DFT results

rock-salt thallium monochloride by PBEsol → calculated energy band gap 2.1 eV; vs observed: TlCl (cubic, Pm-3m): band gap = 3.2 eV
hafnium(IV) silicate (Ima2, #46), +0.5% uniaxial strain along [100] by PBE → calculated energy band gap 4.5 eV; vs observed: unstrained HfSiO4 (amorphous): band gap = 6.0 eV
ZrSnS₂Se₂, 2D slab by HSE06 → calculated energy band gap 0.4 eV
CoTiF₆ (Fm-3m, #225), -1.5% biaxial strain in the (001) plane by HSE06 (remark: not the ground state) → calculated energy band gap 3.1 eV
MnZn₅O₆ (Cm, #8) by PBEsol+U (remark: not the ground state; doubtful: so small a gap may close between the k-points) → calculated energy band gap 0.0 eV
ilmenite-type magnesium metastannate (R-3, #148), at 2.5 GPa by revPBE → calculated energy band gap 3.1 eV; vs observed: MgSnO3 (phase not stated): optical gap = 3.38 eV (film, direct allowed, spray-deposited from 1:1 Mg:Sn solution, annealed at 500 C, Tauc plot)
BiNiO3 (R3c), +0.5% biaxial strain in the (0001) plane by LDA → calculated energy band gap 0.0 eV; vs observed: unstrained BiNiO3 (triclinic distorted perovskite, P-1): band gap = 1.1 eV (powder, soft X-ray emission and absorption)
Pb₂F₃Cl (R3m, #160) by r²SCAN → calculated energy band gap 4.4 eV
Ta4WTiC6 (C2/m), +2.4% biaxial strain in the (100) plane by r²SCAN → calculated energy band gap 0.0 eV
KBiRu2O6 (P4/mmm) by r²SCAN+rVV10 → calculated energy band gap 0.0 eV
K2BrI (P4/mmm) by HSE06@PBE → calculated energy band gap 4.0 eV
diantimony triselenide (Pnma, #62), -0.75% biaxial strain in the (100) plane by HSE06@PBE (remark: doubtful) → calculated energy band gap 1.2 eV; vs observed: unstrained Sb2Se3 (orthorhombic, Pnma): band gap = 1.2 eV